DFT (r2SCAN) predicts that the potassium indium titanium chloride KIn2TiCl6 in R3, no. 146 (-3% uniaxial deformation along [1-100], cell otherwise fixed) has a theoretical E_gap of 0.00 eV.
mBEEF predicts that HfSSe in C2/m, no. 12 (3 GPa) has a theoretical E_gap of 0.71 eV.
Experiment gives MoTe2 (P21/m) a band gap of 0.01 eV (film, 1 layer, Arrhenius fit of resistance near charge neutrality). PBEsol+DMFT gives 1T'-molybdenum ditelluride a theoretical E_gap of 0.00 eV.
AM05 gives BaCa3Ge4O12 in Pm a theoretical E_gap of 1.48 eV.
hybrid DFT (HSE06) gives intermetallic La4Ru4AlGa in C2, no. 5 a theoretical E_gap of 0.00 eV.
hybrid DFT (HSE06) gives HfMoO5 in Amm2 (at 2 GPa) (remark: doubtful) a theoretical E_gap of 0.21 eV.
PBEsol+D3(BJ) gives C8H12P4 in P-1, no. 2 (1.5 GPa) a theoretical E_gap of 1.89 eV.
hybrid DFT (HSE06) predicts that the copper silicide Cu4Si in I4/m, no. 87 (+1% uniaxial deformation along [110], cell otherwise fixed) has a theoretical E_gap of 0.00 eV.
DFT (LDA) predicts that C4H8N10O8 in P-1, no. 2 (-1.6% (010) biaxial strain) has a theoretical E_gap of 2.59 eV.
Experiment gives GeS (Pnma) a band gap of 1.8 eV (300 K). vdW-DF2 predicts that orthorhombic germanium monosulfide has a theoretical E_gap of 1.58 eV.
DFT (r2SCAN) predicts that the silver lithium tungsten oxide AgLiWO4 in C2, no. 5 (ordered I-4 structure) has a theoretical E_gap of 3.04 eV.
r2SCAN-L predicts that Al5RhPt2 in P3m1 has a theoretical E_gap of 0.00 eV.
DFT-PBEsol predicts that Cu2AlGaSSe3 in P1 has a theoretical E_gap of 0.70 eV.
DFT-PBEsol predicts that intermetallic Ir5Mn in Pm, no. 6 (4 GPa) has a theoretical E_gap of 0.00 eV.
DFT (LDA) gives In4GeP2Te in I-42m, no. 121 a theoretical E_gap of 0.00 eV.
HSE12 predicts that intermetallic IrNi6Au in P4/mmm, no. 123 (lattice fixed to that of IrNi6Cu) has a theoretical E_gap of 0.00 eV.
r2SCANh gives Ruddlesden-Popper barium orthostannate (-1% uniaxial deformation along [110]) a theoretical E_gap of 4.37 eV.
HISS predicts that intermetallic IrCo2AgAl4 in R-3m, no. 166 has a theoretical E_gap of 0.00 eV.
B1WC gives ordered Sn0.5Si6.5Pb in P-42m, no. 111 a theoretical E_gap of 0.18 eV.
OFR2 predicts that BaSnCuSe3 in P21/m has a theoretical E_gap of 0.00 eV.
hybrid DFT (HSE06) predicts that cobalt phosphoselenide in P2_1/c, no. 14 (+1.2% (100) biaxial strain) has a theoretical E_gap of 0.86 eV.
rSCAN gives the palladium germanide Pd7Ge in Fm-3m, no. 225 (+2.4% biaxial strain in (001), no Poisson relaxation) a theoretical E_gap of 0.00 eV.
B3LYP gives the cerium hafnium oxide Ce2HfO6 in P-3m1, no. 164 a theoretical E_gap of 3.40 eV.
In experiments on unstrained MoB (β, Cmcm), the band gap is 0 eV (metallic, no gap). hybrid DFT (HSE06) predicts that β-molybdenum monoboride in Cmcm, no. 63 (+1% biaxial strain in (100), no Poisson relaxation) has a theoretical E_gap of 0.00 eV.